crystal & space group & system & method & remark & result & experiment \\
\hline
Fe4Si3Ge3 & C222 & +1.5% uniaxial strain along [001] & r2SCAN & - & energy relative to the unstrained cell 2.046 meV/atom; uniaxial stress, positive in tension 3.524 GPa & - \\
Cr2B & I4/mcm & -1% uniaxial strain along [001] & r2SCAN & - & volume 9.2 Å³ per atom & unstrained Cr2B (I4/mcm): volume 9.67 Å³/atom (diffraction) \\
orthorhombic Ba3ZrTi2O9 & Amm2 & - & r2SCAN+rVV10 & doubtful & hole mass (harmonic mean over directions) 1.411 m_e & - \\
Zn3SnCd6S2Te8 & P1 & - & HSE06 & - & formation energy -0.54 eV per atom & - \\
Sr2NbO4 & I4/mmm & - & r2SCAN & - & formation energy -3.04 eV per atom & - \\
C8H7BrO2 & P-1 & - & rVV10 & - & volume 10.4 Å³ per atom & volume 10.70 Å³/atom (173 K, diffraction) \\
orthorhombic Pt2CoPdNi4Si4 & Amm2 & - & r2SCAN & - & density of states within about 0.4 eV of the Fermi level 0.333 states/eV per atom; energy relative to the I4mm order -6.171 meV/atom & - \\
RbKMoCl4Br2 & C2 & +1.2% uniaxial strain along [001] & HSE06 & - & magnetic moment 0.22 μB per atom & - \\
monoclinic RuSe4 & C2/m & biaxial ε∥ = +3%, (001) plane & rev-vdW-DF2 & - & density of states within about 0.2 eV of the Fermi level 0.290 states/eV per atom; energy relative to the unstrained cell 16.23 meV/atom; mean in-plane stress, positive in tension 3.989 GPa & - \\
monoclinic ordered Sc4CNSe1.5S0.5 & C2/m & biaxial ε∥ = -3%, (001) plane & PBEsol & - & volume 14.5 Å³ per atom & - \\
rhombohedral NbNi3 & R-3m & - & PBEsol & - & calculated band gap 0.00 eV & - \\
orthorhombic V2MoSe8 & Cmm2 & - & LAK & doubtful: it includes the strain energy of another functional's geometry & formation energy -0.26 eV per atom & - \\
orthorhombic La4Au3Zn & Pmm2 & - & PBEsol & without LO-TO splitting & highest zone-center phonon 141 cm⁻¹ & - \\
orthorhombic Rh2NiCuAl4 & Amm2 & - & LDA & doubtful: it includes the strain energy of another functional's geometry & formation energy -0.79 eV per atom & - \\
Te2Se & P63mc & started as P63mc & LDA & - & volume 27.9 Å³ per atom & - \\
cubic Cu3IrCd8 & Pm-3m & - & PET-OMat-S (machine-learned potential) & - & bulk modulus 65 GPa & - \\
tetragonal Hf7Si & I4/mmm & - & r2SCAN & - & density of states within about 0.2 eV of the Fermi level 1.077 states/eV per atom & - \\
MgSn3C4N8 & R-3m & - & LDA & doubtful: it includes the strain energy of another functional's geometry & formation energy -0.11 eV per atom & - \\
cubic SnTe & Pm-3m & - & optPBE-vdW & - & formation energy -0.06 eV per atom & SnTe (Fm-3m): formation enthalpy -60.7 kJ/mol (298 K) \\
monoclinic Ag5Te2Se & C2/c & biaxial ε∥ = -2.4%, (001) plane & PBEsol & - & volume 23.9 Å³ per atom & - \\
triclinic InSeCl7 & P1 & under an applied pressure of 4 GPa & TM & - & calculated band gap 3.06 eV & - \\
tetragonal Zr2Co2GeSb & I-42d & - & WC & - & density of states within about 0.4 eV of the Fermi level 1.187 states/eV per atom & - \\
InBi & P4/nmm & - & MACE-MPA-0 (machine-learned potential) & - & volume 31.8 Å³ per atom & volume 29.88 Å³/atom (diffraction) \\
FePt3Ni8 & P2/m & +3% biaxial strain in the (100) plane & EAM (force field) & - & energy relative to the unstrained cell 12.93 meV/atom; mean in-plane stress, positive in tension 5.382 GPa & - \\